DFT results

Within GGA-PBE, rock-salt CrN [Fm-3m] (remark: not the ground state) is found to have a density of states within about 0.2 eV of the Fermi level of 1.223 states/eV per atom, a mean Fermi velocity of 2.318 10⁵ m/s, a spin polarisation near the Fermi level of 63.33 % and a largest spin moment on one atom of 1.960 μB. In experiments on CrN (Fm-3m), the ordered moment is 2.4 μB (for Cr, in the orthorhombic phase below the Néel point, by neutron diffraction).